When Na6GeTe (space group No. 187) is calculated with optB88-vdW, the volume per atom is 29.3 Å³/atom. When BiCoS3 (bismuth cobalt sulfide) (space group No. 99) (under uniaxial strain of -2% in the [001] direction) is calculated with DFT (LDA), the volume per atom is 18.8 Å³/atom. We ran DFT-PBE on Ba2SnO4 (barium tin oxide) (space group No. 139) and found that its unit-cell parameter a is 4.224 Å, its c lattice constant is 13.44 Å, its crystal density is 6.335 g/cm^3 and its average nearest-neighbour interatomic distance is 2.263 Å. In the lab, it shows a = 4.141, c = 13.283 Å (powder). In the lab, Ba2SnO4 (I4/mmm) shows a density of 6.4 g/cm³ (nanostructure, experimental, nanocrystalline powder, hydrostatic in toluene). When CoMnFeSn2 (space group Pbcm) is calculated with DFT-PBE, the magnetization M is 0.00 μB per atom. When HfSi2 (hafnium silicide) (space group No. 70) is calculated with WC, the density of states within about 0.2 eV of the Fermi energy is 0.306 states/eV per atom. When B2 NbRu (space group No. 221) is calculated with DFT (LDA), the volume per atom is 15.3 Å³/atom. Experimentally, it has a volume of 16.14 Å³/atom (diffraction). We ran PBE+U on Li5Cr2Ni5O12 (lithium chromium nickel oxide) (space group No. 5) and found that its volume per atom is 8.9 Å³/atom. We ran DFT-PBE on the Ni-Ag-Al compound Ni3Ag3Al2 (space group No. 25) (ε_biax = +1% in the (001) plane) and found that its density of states within about 0.2 eV of the Fermi energy is 0.578 states/eV per atom, its strain energy is 1.405 meV atom⁻¹ and its avg. in-plane stress (+ = tension) is 1.590 GPa. When YLuAl2O6 (space group I-42m) (at 15 GPa) is calculated with PBE+SOC, the volume per atom is 9.5 Å³/atom. We ran DFT-PBE on YScInAlO6 (space group R3) and found that its unit-cell parameter a is 5.413 Å, its c lattice constant is 14.28 Å, its crystal density is 5.108 g/cm^3, its average nearest-neighbour interatomic distance is 2.024 Å, its minimum distance from O to its nearest neighbors is 1.964 Å and its longest center-to-vertex distance in the O coordination polyhedron is 2.392 Å. When HfZrO4 (hafnium zirconium oxide) (space group No. 59) is calculated with DFT-PBEsol, the static relative permittivity is 59.8. When Hf0.5Zr0.5O2 (orthorhombic Pca2_1 (ferroelectric), Pca21) is measured, the static permittivity is 32 (film, 10 nm, 300 K, capacitance-electric field measurement). When SrZrO2Se (space group No. 123) is calculated with GW (G0W0 from LDA), the calculated minimum vertical band gap is 3.404 eV. When ScIn3N4 (space group Pm-3m) is calculated with PET-OMAD-S (machine-learned potential), the bulk modulus is 183 GPa. When HfTi2IrSi4 (hafnium titanium iridium silicide) (space group No. 6) is calculated with DFT-PBE (remark: doubtful: it includes the strain energy of another functional's geometry), the formation energy from the elements is -0.60 eV atom⁻¹. We ran DFT-r2SCAN on ZnP4 (zinc phosphide) (space group No. 14) and found that its formation energy from the elements is -0.15 eV atom⁻¹. We ran DFT-PBEsol on In2AlAs3 (indium aluminum arsenide) (space group No. 156) (remark: doubtful) and found that its formation energy from the elements is -0.24 eV atom⁻¹.